Calculated properties

[PBEsol] cubic Y3TiN4 (Pm-3m): ρ_calc = 5.893 g/cm^3, average distance from each atom to its closest neighbor = 2.355 Å, cell parameter a = 4.709 Å, average nearest-neighbor distance around Y (CN = 6) = 2.355 Å, average nearest-neighbor distance around Ti (CN = 6) = 2.355 Å
[GW (G0W0@LDA)] NaCl-type strontium monosulfide: calculated E_g^dir = 4.607 eV; vs expt.: smallest direct gap = 4.83 eV (NaCl structure, 2 K, at X)
[PET-OMAD-S (machine-learned potential)] K3Sb (P63/mmc): c44 = 4.50 GPa, isotropic Poisson ratio (VRH) = 0.277, polycrystalline longitudinal elastic wave velocity v_l = 2.966 km s⁻¹, shear sound speed (polycrystalline) = 1.647 km s⁻¹, Θ_D (elastic) = 157.5 K
[r2SCAN+rVV10] brucite MgH2O2 (P-3m1), +1% biaxial strain in the (0001) plane: strain energy per atom = 0.819 meV per atom, ⟨σ_∥⟩ (tension positive) = 2.201 GPa
[r2SCAN] tetragonal MoCo2Al (P4/mmm) (remark: without LO-TO splitting): top zone-centre optical mode = 366 cm^-1
[r2SCAN] cubic strontium monoselenide (SrSe) (Fm-3m), same cell size and shape as CaSe: calculated E_g = 2.28 eV; vs expt.: unstrained SrSe (phase not stated): band gap = 3.81 eV (2 K, indirect, X-Γ)
[PBE+D3(BJ)] 3C-carborundum (F-43m), -1% uniaxial strain parallel to [110]: directional harmonic mean hole mass ⟨1/m_h*⟩⁻¹ = 0.515 m_e, strain energy per atom = 1.543 meV per atom, uniaxial stress σ (positive in tension) = -4.872 GPa; vs expt.: unstrained SiC (3C, F-43m): hole mass = 0.45 m_e
[rVV10] cristobalite-like boron orthophosphate, at 4 GPa: cell volume per atom = 10.0 Å3/atom; vs expt.: BPO4 (I-4) at ambient pressure: volume = 10.38 Å³/atom (diffraction)
[r2SCAN] elemental ruthenium (Ru), at 6 GPa: cell volume per atom = 13.3 Å3/atom; vs expt.: Ru (P63/mmc) at ambient pressure: volume = 13.55 Å³/atom (diffraction)
[r2SCAN+D4] cubic ordered KI0.25Cl0.75 (Pm-3m): E_f = -2.11 eV/atom
[PBEsol] Au2S (Pn-3m), -1% biaxial strain in the (001) plane: cell volume per atom = 23.9 Å3/atom; vs expt.: unstrained Au2S (Pn-3m): volume = 21.09 Å³/atom (diffraction)
[PET-OMAD-S (machine-learned potential)] B3P2N (Imm2): Hill shear modulus = 167.4 GPa, modulus of elasticity (Hill average) = 393.4 GPa, highest Γ-point phonon frequency of the simulation cell = 974.4 cm^-1, alloy formation enthalpy from the F-43m parent compounds BP and BN = 317.7 meV per atom, isotropic Poisson ratio (VRH) = 0.175, Vickers hardness predicted by an empirical model = 25.28 GPa